Calculated properties

1. ZrSi4GeN8 (space group I-4, #82): DFT (PBE) crystal density 4.192 g/cm³, average nearest-neighbor distance 1.777 Å, lattice parameter a 6.786 Å, unit cell dimension c 6.679 Å, average nearest-neighbor distance around Ge (CN = 4) 1.917 Å, average nearest-neighbor distance around Zr (CN = 4) 2.027 Å
2. Hf2ZrS3Se3 (space group P3m1), Nb substituting for Hf (site 2 of 2), 12.5% Nb: SCAN total spin moment per cell 1 μ_B, largest single-site spin moment (m_max) 0.667 μ_B
3. 3R-NbSe2 (space group R3m): PBE+D3(BJ) average DOS within approximately ±0.2 eV of the Fermi level 0.870 states/eV per atom, Fermi-surface average of v_F 2.617 10⁵ m/s
4. AgBiPCl (space group R3m, #160), two-dimensional (2D) nanosheet, 1L: rev-vdW-DF2 formation energy per atom -0.09 eV atom⁻¹
5. alpha-PtO2 (space group P-3m1, #164), two-dimensional (2D) nanosheet, 1L: HSE06@PBE electron affinity χ 4.83 eV
6. rock-salt YN, (110) surface plane, film 15.6 angstroms in thickness: PET-OMat-S+D3(BJ) (machine-learned potential) E_surf 2.60 J/m2
7. ordered Sn0.5Ge0.5S (space group Pmc2_1, #26), two-dimensional (2D) nanosheet, N = 4 layers: DFT-LDA (remark: doubtful) IP 3.91 eV
8. Ge-III, (001) surface plane, film thickness: 3.6 Å, termination: H: DFT (PBEsol) (remark: doubtful: it includes the strain energy of another functional's geometry) excess energy per unit surface area vs. the bulk and free H2 molecules 0.382 J/m2
9. Li2SrGeS4 (space group I-42m), Cl substituting for S, under +0.8% of biaxial strain in the (001) plane, 25% Cl: HSE06 hybrid DFT calculated largest E_g near the Fermi energy 1.250 eV, calculated energy gap between occupied and unoccupied states 0.754 eV, total spin moment per cell 1 μ_B, largest single-site spin moment (m_max) 0.278 μ_B [measured: undoped Li2SrGeS4 (tetragonal, I-42m): band gap 3.75 eV]
10. ordered GeS0.5Se0.5 (space group Pmc2_1, #26), two-dimensional (2D) nanosheet, 1L: HSE06@PBE electron affinity χ 3.08 eV
11. KLaRuO4 (space group I4mm, #107), biaxially strained by +3% in the (001) plane: DFT (PBEsol) average DOS within approximately ±0.4 eV of the Fermi level 0.679 states/eV per atom
12. InGaAlAs3 (space group P6_3mc, #186), (10-10) surface plane, film 3.5 angstroms in thickness: HSE06@PBE calculated VBM–CBM gap 2.30 eV
13. BiSbTe3 (space group P2_1/m, #11), two-dimensional (2D) nanosheet, 1L: r2SCAN+D3(BJ) electron affinity χ 4.24 eV
14. In2AlGa3N6 (space group Cm, #8): PET-OMat-S+D3(BJ) (machine-learned potential) formation energy per atom -0.53 eV atom⁻¹
15. 3R-GaSe, two-dimensional (2D) nanosheet, N = 2 layers: PBE+D3 calculated E_g^dir 1.559 eV [measured: GaSe (R3m): band gap 2.3 eV (film, doped, 3 layers, 77 K, Scanning tunnelling spectroscopy)]
16. MoGeSi (space group Pmn2_1, #31), (100) surface plane, film 5.0 angstroms in thickness: DFT-LDA E_vac − E_F 4.86 eV
17. Janus SnSSe, two-dimensional (2D) nanosheet, 1L: HSEsol (remark: doubtful) IP 6.56 eV
18. ordered FeSn0.5Si0.5 (space group P-6m2, #187): DFT (PBEsol) formation energy per atom -0.14 eV atom⁻¹
19. Ti3MoAl8 (space group Imm2, #44), neutral V_{Al} (site 4 of 8), 24-atom supercell, elemental reference states: DFT (PBEsol) defect formation energy 2.25 eV
20. ordered W0.5Mo0.5SSe (space group P3m1, #156), neutral S_{W}, 24-atom supercell, elemental reference states: PBE+D3(BJ) defect formation energy 5.51 eV
21. ZnSiPAs (space group R3m, #160), Li_{Zn}, site fraction 1/7: rev-vdW-DF2 substitutional energy -0.26 eV
22. Ga4TeSe2S (space group P3m1), neutral Ga-on-Se antisite (site 1 of 2), 32-atom cell, from the pure elements: PBE+D3(BJ) (remark: doubtful) defect formation energy 2.79 eV
23. Sn2S3Te (space group Ima2), In substituting for Sn (next to 4 S and 2 Te), 1 in 8: DFT (PBE) lattice parameter a 7.499 Å, lattice parameter b 11.05 Å, unit cell dimension c 7.627 Å, doped-site bond distance d_avg, averaged over the 6 nearest neighbours 2.767 Å, atomic volume change ΔΩ/Ω_0 -1.908 %
24. BaSrTiSnO6 (space group I-4), In substituting for Ti, 1 in 4: PW91 (remark: doubtful) total spin moment per cell 0.491 μ_B, largest single-site spin moment (m_max) 0.034 μ_B